Compound  Symmetry  Case  experiment  Functional  Remark  Result
Ta$_{2}$O$_{5}$  #12  at 3 GPa  Ta2O5 (Pmmm) at ambient pressure: volume 12.73 Å³/atom (diffraction)  GGA-PBEsol  -  cell volume per atom 13.2 Å^3/atom
Li$_{2}$CN$_{2}$  #139  +0.5% biaxial strain in the (001) plane  -  GGA-PBEsol  -  direction-averaged hole mass m$_{h}$ (harmonic mean) 1.110 m_0; E$_{strain}$ 0.066 meV atom⁻¹; average in-plane stress (tensile positive) 0.323 GPa
β-PbO  -  +1.6% uniaxial strain along [001]  -  r2SCAN+D3(BJ)  -  electron effective mass m* 0.34 m_0
Bi$_{2}$CuU  #129  -  -  GGA-PBEsol  not the ground state  heat of formation 0.08 eV/atom
double perovskite NbAlSr$_{2}$O$_{6}$  -  +3% biaxial strain in the (001) plane, other dimensions held  -  HSE  -  calculated band gap E$_{g}$ 4.43 eV
CuCo$_{2}$NbTi  #40  -  -  optPBE-vdW  -  average DOS within approximately ±0.4 eV of the Fermi level 0.859 states/eV per atom
H5AsCl2  Imm2  -  -  r2SCAN+D3(BJ)  -  calculated band gap E$_{g}$ 5.41 eV
KNaSrCaI6  R3  -  -  MACE-MPA-0 (machine-learned potential)  -  c$_{44}$ 6.68 GPa; Voigt-Reuss-Hill Poisson ratio ν$_{VRH}$ 0.339; polycrystalline longitudinal sound velocity 2.457 km/s; isotropic aggregate V$_{S}$ 1.213 km/s; Debye temperature (elastic) 113.8 K
FeLuSr$_{2}$O$_{6}$  #225  -  -  r2SCAN50  -  calculated band gap E$_{g}$ 3.55 eV
HfMoTiO$_{9}$  #99  -  -  r²SCAN  -  calculated band gap E$_{g}$ 0.00 eV
ZrICl  P1  P1 order  -  r2SCAN+D3(BJ)  -  heat of formation -1.60 eV/atom
Pd2In3  P-3m1  -1.2% biaxial strain in the (0001) plane  -  r²SCAN  -  reflectance R at λ = 589 nm 58.26 %; index of refraction n for 589 nm light 2.738; absorption index k at 589 nm 3.502; index of refraction n for 193 nm light 1.189; absorption index k at 193 nm 1.825
BiSnAg$_{2}$Au  #156  on the lattice of AuIn2SnBi  -  SCAN+rVV10  -  average DOS within approximately ±0.2 eV of the Fermi level 0.446 states/eV per atom
NiTe$_{2}$O$_{6}$F$_{2}$  #147  -  -  r2SCAN+rVV10  -  heat of formation -1.16 eV/atom
MgGeO$_{3}$ ilmenite  -  -0.5% uniaxial strain along [1-100]  -  AM05  -  electron effective mass m* 0.33 m_0
AlCuSe$_{2}$  #25  -  AlCuSe2 (I-42d): band gap 2.7 eV  HSE  -  calculated band gap E$_{g}$ 1.92 eV
Rb$_{2}$TeCl$_{4}$Br$_{2}$  #139  -  -  HSE06+BSE  -  binding energy E$_{b}$ of the lowest-energy direct exciton 0.803 eV; lowest bright exciton energy 2.497 eV
PtAu2Cu4  Cmmm  -  -  GGA-PBEsol  -  lattice parameter c 2.726 Å; volumetric mass density 14.36 g/cm3; average nearest-neighbor distance 2.575 Å
NiPt$_{2}$Fe  #123  +1.5% biaxial strain in the (001) plane, other dimensions held  -  HISS  -  net magnetic moment μ 1.44 μB per atom
BiAuTe  #15  +1.6% biaxial strain in the (001) plane  -  GGA-PBEsol  doubtful: it relaxed to a cell whose proportions differ from the given one's by over 8%  E$_{strain}$ 3.223 meV atom⁻¹; average in-plane stress (tensile positive) 1.402 GPa
Ga$_{6}$ZrMg  #12  P4/mmm order  -  GGA-PBEsol  -  average DOS within approximately ±0.4 eV of the Fermi level 0.393 states/eV per atom
PbMnSc  #129  -  -  GGA-PBEsol  -  lowest zone-centre optic mode frequency (negative when imaginary) 56.32 cm⁻¹
CsICl$_{6}$  #148  -4.5% biaxial strain in the (0001) plane, other dimensions held  -  PET-MAD-S 1.6 (machine-learned potential)  -  E$_{strain}$ 10.94 meV atom⁻¹; average in-plane stress (tensile positive) -1.456 GPa
PdRuAs  #216  -  -  AM05  -  heat of formation -0.21 eV/atom